- tetragonal Sc$_{2}$NiTl (P4/mmm): r2SCAN average volume per atom 19.2 Å³ per atom
- orthorhombic MnInSn (Pmmm): HSE06 D(E) averaged from about 0.4 eV below to about 0.4 eV above E$_{F}$ 0.403 states/eV per atom, maximum atom-resolved spin moment 4.268 μB
- rhombohedral InB$_{4}$N$_{3}$As$_{2}$ (R3m): LDA D(E) averaged from about 0.2 eV below to about 0.2 eV above E$_{F}$ 0.074 states/eV per atom
- Zn3Mg3Se5Te (P3m1): GW (G0W0@r2SCAN) theoretical VBM–CBM gap 2.13 eV
- tetragonal Au$_{2}$NiGa (P4/mmm): OFR2 formation energy per atom -0.09 eV/atom
- triclinic C$_{2}$ClNO (P$\bar{1}$), at 3 GPa: r2SCAN+D3(BJ) largest Cl–ligand distance in the first coordination shell 1.721 Å, volume change -17.78 %
- trigonal HfZr$_{3}$Ge$_{2}$N$_{2}$ (P3m1): vdW-DF-cx D(E) averaged from about 0.2 eV below to about 0.2 eV above E$_{F}$ 0.407 states/eV per atom
- tetragonal W$_{8}$Hg (I4/mmm): r2SCAN+SOC D(E) averaged from about 0.2 eV below to about 0.2 eV above E$_{F}$ 0.541 states/eV per atom
- In3BN2P2 (Pm): N12 D(E) averaged from about 0.2 eV below to about 0.2 eV above E$_{F}$ 0.068 states/eV per atom
- monoclinic Sn$_{2}$HfGeN$_{4}$ (Cm), +3% uniaxial strain along [010], other dimensions held: PBEsol ε$_{s}$ 22.4
- gurimite (Ba$_{3}$V$_{2}$O$_{8}$): AM05 average volume per atom 15.7 Å³ per atom [lab value: volume 15.88 Å³/atom (diffraction)]
- Cs3Ag2Br (P4/mmm): LDA (remark: without LO-TO splitting) ω$_{max}$(Γ) 91 cm⁻¹
- ilmenite-type MgGeO$_{3}$: r2SCAN average volume per atom 9.7 Å³ per atom [lab value: volume 9.67 Å³/atom (diffraction)]
- tetragonal AuAsO$_{4}$ (I$\bar{4}$): LDA directionally averaged hole effective mass (harmonic mean) 2.863 m0
- rhombohedral GaAlN$_{2}$ (R$\bar{3}$m), +2.25% uniaxial strain along [0001]: PBEsol theoretical lowest direct band-gap energy E$_{dir}$ 2.239 eV
- CsCd4Bi3 (P4/mmm): PET-MAD-S 1.6 (machine-learned potential) G$_{H}$ 10.19 GPa, E$_{Hill}$ 26.37 GPa, second-order elastic constant C$_{11}$ 45.27 GPa, second-order elastic constant C$_{12}$ 8.58 GPa, second-order elastic constant C$_{13}$ 15.62 GPa, second-order elastic constant C$_{33}$ 25.87 GPa
- Rb3AuI2 (I4/mmm): PET-OMat-S (machine-learned potential) formation energy per atom -1.16 eV/atom
- tetragonal SrNbNO$_{2}$ (P4mm), +3% shear strain between [100] and [001]: QSGW theoretical VBM–CBM gap 3.83 eV [lab value: unstrained SrNbNO2 (alloy, I4/mcm): band gap 1.9 eV (optical absorption edge)]
- cubic Hf$_{4}$Au$_{4}$InGa$_{3}$ (P$\bar{4}$3m), at 1 GPa: DD-r2SCANH theoretical lowest direct band-gap energy E$_{dir}$ 0.836 eV
- orthorhombic Nb$_{3}$Pd (Cmmm): HSE06 (remark: doubtful: it includes the strain energy of another functional's geometry) formation energy per atom -0.22 eV/atom
- orthorhombic K$_{3}$RbF$_{4}$ (Cmmm): PBEsol G$_{H}$ 16.95 GPa, E$_{Hill}$ 43.18 GPa, ν$_{H}$ 0.274, aggregate compressional wave velocity V$_{P}$ 4.288 km s⁻¹, transverse wave speed c$_{T}$ in a polycrystalline solid 2.392 km s⁻¹
- NaYOsH6 (F-43m): PBEsol ν$_{H}$ 0.234, aggregate compressional wave velocity V$_{P}$ 4.759 km s⁻¹, transverse wave speed c$_{T}$ in a polycrystalline solid 2.804 km s⁻¹, Debye temperature from elastic constants 437.9 K
- orthorhombic Sr$_{2}$IrSnN$_{2}$ (Pmmm): PBEsol B$_{0}$ 87 GPa
- tetragonal Ta$_{3}$W$_{2}$ (I4/mmm): r2SCAN D(E) averaged from about 0.2 eV below to about 0.2 eV above E$_{F}$ 0.842 states/eV per atom, Drude plasma energy ħω_p averaged over directions 7.133 eV, unscreened plasma energy in the basal plane 7.574 eV, free-carrier plasma energy in the c direction 6.159 eV, ⟨ρλ⟩ (orientational average) 6.484 10⁻¹⁶ Ω m², basal-plane ρλ 5.688 10⁻¹⁶ Ω m²
- monoclinic TiPt$_{2}$S$_{3}$Se$_{3}$ (Cm): r2SCAN+D3(BJ) (remark: without LO-TO splitting) ω$_{max}$(Γ) 398 cm⁻¹
- SrCaMg4Ga2Sn2 (Amm2): HSE06 D(E) averaged from about 0.2 eV below to about 0.2 eV above E$_{F}$ 0.236 states/eV per atom
- tetragonal WO$_{3}$ (P4/ncc), +1.5% uniaxial strain along [110]: DSH theoretical lowest direct band-gap energy E$_{dir}$ 2.680 eV [lab value: unstrained WO3 (P21/c): smallest direct gap 3.5 eV (direct optical gap, photoelectrochemical)]
- cubic La$_{2}$NiZn (Fm$\bar{3}$m), on the lattice of Y2NiZn: optB88-vdW D(E) averaged from about 0.2 eV below to about 0.2 eV above E$_{F}$ 0.927 states/eV per atom, Fermi-surface average of v$_{F}$ 3.958 10⁵ m/s, maximum atom-resolved spin moment 0.000 μB
- NbS (P-6m2): PBEsol average volume per atom 15.2 Å³ per atom [lab value: volume 15.55 Å³/atom (diffraction)]
- monoclinic TlCdFBr$_{2}$ (P2$_{1}$/m), +1% biaxial strain in the (001) plane: r2SCAN+rVV10 strain perpendicular to the (001) plane -1.004 %
- MgScCu (I4mm): LDA average volume per atom 17.7 Å³ per atom
- cubic Hg$_{3}$CdS$_{4}$ (P$\bar{4}$3m), on the lattice of Hg3ZnS4: r2SCAN theoretical VBM–CBM gap 0.31 eV